Computed values

## AgLaW2Se8 in I-4
PBEsol results
volume: 26 A^3/atom

## YAlO3 in Imma, +2% biaxial strain in the (001) plane
PBEsol results
strain energy: 8.614 meV per atom
direction-averaged in-plane stress σip (positive for tension): 6.720 GPa

## RbF, two-dimensional crystal
PBEsol results
remark: doubtful
hole effective mass (harmonic mean over directions): 1.742 m_0

## SiGe in R-3m, +3% biaxial strain in the (10-10) plane, other dimensions held
GFN1-xTB (tight binding) results
lowest ω_opt(Γ) (< 0 if imaginary): 77.26 cm^-1

## MgAlSi in P4/nmm, no. 129
PBEsol results
remark: without LO-TO splitting
maximum zone-center phonon frequency (no LO-TO splitting): 358 cm^-1

## TiSi in Cmmm, no. 65, relaxed from Cmmm
PBEsol results
E_form: -0.6 eV/atom
measured: TiSi (Pnma): formation enthalpy = -39.2 kcal/mol, or -0.85 eV/atom (298 K)

## CuPt-ordered Ga0.5Al0.5As, [0001] axis strained uniaxially by +0.75%
PBEsol results
avg. transverse strain εT: -0.152 %

## C, two-dimensional crystal, uniaxial ΔL/L0 = -0.5% along the in-plane direction orthogonal to a shortest lattice vector
AIREBO (force field) results
remark: without LO-TO splitting
maximum zone-center phonon frequency (no LO-TO splitting): 1805 cm^-1

## SnGe2SiO8 in P-1, no. 2, (001) biaxial strain, ε∥ = +2%, ε⊥ = 0
CHGNet 0.3.0 (machine-learned potential) results
strain energy: 10.15 meV per atom
direction-averaged in-plane stress σip (positive for tension): 7.697 GPa

## Sn2FeNbO6 in P4/mmm, no. 123
PBEsol results
volumetric mass density: 6.646 g cm⁻³
average nearest-neighbor distance ⟨dNN⟩: 2.072 angstrom
lattice constant a: 3.931 angstrom
lattice constant c: 7.794 angstrom
mean distance between the tin site and the 12 closest atoms: 2.781 angstrom

## Ni4P3S5 in R3, no. 146
MACE-MPA-0 (machine-learned potential) results
bulk modulus K: 104 GPa

## TiCo2Ag in P4/mmm, no. 123
PBEsol results
volume: 13 A^3/atom

## CuAlCl4 in P2/m, no. 10, [100] axis strained uniaxially by -2.4%
PBE+D3(BJ) results
average electron effective mass: 0.46 m_0

## TiWCoAl5 in P4/mmm, no. 123
r2SCAN results
E_form: -0.2 eV/atom

## Pb3SSe2 in Immm, +2.4% biaxial strain in the (001) plane
PBE results
volume: 30 A^3/atom

## VBGe2 in P3m1, no. 156
LDA results
volume: 14 A^3/atom

## TaMoCo4Ni2 in Amm2
PBE results
density of electronic states g(E) within roughly 0.2 eV on either side of the Fermi level: 0.802 states/eV per atom
spin polarisation in the vicinity of the Fermi level: -37.22 %
max. atomic spin moment ms: 0.232 μB

## SnGe3Te4 in Cm, +2.4% biaxial strain in the (001) plane
MACE-MPA-0 (machine-learned potential) results
strain energy: 3.865 meV per atom
direction-averaged in-plane stress σip (positive for tension): 0.847 GPa

## La5AgPb3 in P6_3/mcm, no. 193
PBE results
computed energy gap: 0.0 eV

## VMoO5 in P4/n, no. 85, +2.4% isotropic strain within the (001) plane
rev-vdW-DF2 results
density of electronic states g(E) within roughly 0.4 eV on either side of the Fermi level: 0.256 states/eV per atom
spin polarisation in the vicinity of the Fermi level: 25.86 %
max. atomic spin moment ms: 0.597 μB
strain energy: 3.688 meV per atom
direction-averaged in-plane stress σip (positive for tension): 2.172 GPa
measured: unstrained VMoO5 (P4/n): ordered moment = 0.41 μB (for V, 2 K, neutron powder diffraction)

## Ba2TiSnO6 in P4/mmm, no. 123, +1% isotropic strain within the (100) plane
PBEsol results
volume: 13 A^3/atom

## Ti6TaVC4 in Cm, no. 8, under an applied pressure of 9 GPa
r2SCAN results
volume: 12 A^3/atom

## Lu2Si2O7 in Fd-3m, no. 227, constrained to the Lu2Ti2O7 lattice
HSE06 results
computed minimum direct band gap: 5.814 eV
measured: unstrained Lu2Si2O7 (C2/m): optical gap = 7.15 eV (10 K, exciton peak in synchrotron VUV luminescence excitation)

## EuAlO2Br in C2/m, no. 12
PBE+U results
total magnetic moment per atom: 1.4 Bohr magnetons per atom